Calculated properties

When the (041) surface of TlCuHf2Se5 (space group Cmcm) is calculated with r²SCAN+rVV10, the surface energy is 0.4 J/m^2.
When Hf3Al3C5 (space group P6_3/mmc, No. 194) is calculated with PBEsol, the mass density is 8.70 g/cm³, the formation energy ΔE_cp relative to the most competing phases is -3 meV/atom and the density of states at the Fermi level is 0.08 per eV per atom.
When ordered NiSn0.0625Si0.9375O3 (space group P1, No. 1) is calculated with r²SCAN+U, the smallest separation ΔE_min to the next band for near-edge hole states is 0.07 eV and the energy separation between the VBM and the opposite-spin valence band edge is 0.04 eV.
We ran a search for surface states (r²SCAN+rVV10) on Cu3SbTe3 (space group R-3, No. 148) (remark: may differ on a face or cut of like energy; the crystal distorts in a learned potential; a narrow gap among heavy atoms, without spin-orbit coupling) and found that its theoretical in-gap extent of unoccupied surface states below the bulk CBM is 0.00 eV, its theoretical extent of occupied surface states into the band gap is 0.20 eV and its theoretical energy range of the band gap covered by surface states is 0.20 eV.
We ran an optimally tuned hybrid with spin-orbit coupling on Ag2AlBS4 (space group I-4, No. 82) and found that its theoretical band-gap energy is 3.7 eV.
As measured, ScAlO3 (Pnma) has a bulk modulus of 218 GPa (isothermal equation of state from diffraction to 5.2 GPa) and a shear modulus of 140 GPa (perovskite, isotropic aggregate). When ScAlO3 perovskite is calculated with HSE06, the K_HSE06 is 229 GPa, the elastic shear modulus μ at the HSE06 level is 131 GPa and the HSE06 Young's modulus is 330 GPa.
When Ba2YFeO5 (space group P2_1/c, No. 14) is calculated with r²SCAN+U, the max. atomic moment is 3.72 μB, the μ_0M is 0.00 T and the lowest energy among non-FM spin configurations, referenced to FM is -3 meV per magnetic atom.
When Sc5W2C7 (space group C2/m) is calculated with r²SCAN+rVV10, the theoretical band-gap energy is 0.0 eV.
We ran RPBE on the (0001) face of CrNb4S8 (space group P6_3/mmc, No. 194) and found that its DFT-RPBE adsorption energy E_ads of O is -0.44 eV, its energy of adsorption of CO (GGA-RPBE) is -1.23 eV and its RPBE adsorption energy of O relative to that of CO is 0.79 eV.
We ran PBEsol, at the ground state's structure on LaI2F (space group P6_3/mmc, No. 194) and found that its estimated E_C − E_5d(Ce³⁺) is 0.30 eV.
We ran r2SCAN on a B_i center in Hf2GeN (space group P6_3/mmc, No. 194) and found that its binding energy for single-B insertion is -0.27 eV, its ΔV_rel(B_i) is 2.2 Å3 and its Δμ_tot of the cell upon incorporation of a single B atom is 0.00 μB.
We ran r2SCAN on TiNbSbO6 (space group P1, No. 1) and found that its atomic volume is 13 Å^3/atom.
We ran r²SCAN+rVV10 on the (100) surface of Y2Te3 (space group Fddd) and found that its valence band maximum below the vacuum level is 5.2 eV.
We ran r2SCAN on the (10-2) face of G-type La2Si2O7 and found that its valence band maximum below the vacuum level is 5.2 eV.
When Pb7MgAl16Te32 (space group I422) is calculated with HSEsol, the atomic volume is 31 Å^3/atom.
We ran r2SCAN on the (001) face of ordered MgIn0.25Al0.75CrS4 (space group P2/m, No. 10) and found that its surface energy is 0.7 J/m^2.
We ran r2SCAN on the (01-12) surface of Ra4ZrRu3O12 (space group R-3m) and found that its ΔE_H* (anion site) is -0.69 eV.
We ran r2SCAN on the (001) face of WNi3 (space group Pmmn, No. 59) and found that its ΔE_ads(H2O) at the r²SCAN level is -0.54 eV.
We ran PBEsol on a F_i center in B27 TiSi and found that its binding energy for single-F insertion is 0.48 eV, its ΔV_rel(F_i) is 10.1 Å3 and its Δμ_tot of the cell upon incorporation of a single F atom is 0.00 μB.
When La3B2N4 (space group Immm, No. 71) (non-spin-polarized) is calculated with r2SCAN, the formation energy is -1.5 eV atom⁻¹.
When BeIn16Ge7Te32 (space group I-4) is calculated with PBEsol, the mass density is 5.52 g/cm³ and the formation energy ΔE_cp relative to the most competing phases is 81 meV/atom.
We ran HSE06 on ZnBe3Te4 (space group P-43m, No. 215) and found that its theoretical direct gap E_g^dir is 2.71 eV and its theoretical electronic band gap E_g with SOC included is 2.40 eV.
When Ru3IrO8 (space group Immm, No. 71) is calculated with r2SCAN, the reaction energy for O2 evolution is 2.93 eV per molecule and the relative mass loss Δm/m_0 for the first O2 release step is 5.1 %.
When a Rh_Si center in Zn2SiO4 (space group I-42d, No. 122) is calculated with the study of a defect (r²SCAN, against HSE06's band edges), the defect formation enthalpy at mid-gap E_F under the growth conditions most favourable to the defect is 3.01 eV.
When the (010) surface of Ba2GeTe2Se2 (space group P21/m) is calculated with r²SCAN+rVV10, the surface energy is 0.4 J/m^2.
When VNi5Cu2 (space group I4/mmm, No. 139) is calculated with r2SCAN, the mass density is 9.01 g/cm³, the formation energy ΔE_cp relative to the most competing phases is 21 meV/atom, the atomisation energy per atom is 4.54 eV atom⁻¹ and the density of states at the Fermi level is 0.53 per eV per atom.
We ran r2SCAN on HfIrGa (space group Pnma, No. 62) and found that its average surface energy of the equilibrium crystal shape is 1.77 J/m^2, its percentage of total facet area from the dominant form in the equilibrium morphology is 22 %, its flatness of the Wulff construction is 1.177, its particle elongation (Gibbs–Wulff construction) is 1, its Wulff crystal sphericity is 0.96 and its formation energy of a 5 nm nanoparticle is -0.645 eV atom⁻¹.
When BaMg2 (P63/mmc) is measured, the volume is 34.04 Å³/atom (293 K, diffraction). We ran r²SCAN+rVV10 on MgZn2-type BaMg2 and found that its atomic volume is 33 Å^3/atom.
When MgHfO3 (space group R-3, No. 148) (element: O) is calculated with r2SCAN, the O vacancy formation energy E_vac at the surface is 6.57 eV.
We ran HSE06 on K4MgBr6 (space group R-3c, No. 167) and found that its theoretical band-gap energy is 5.4 eV.
We ran r2SCAN on the (10-2) face of YSb3O9 (space group P2_1/m, No. 11) and found that its surface energy is 1.1 J/m^2.
We ran r2SCAN on Zr4PTe5 (space group C2/m, No. 12) and found that its K_0 is 54 GPa.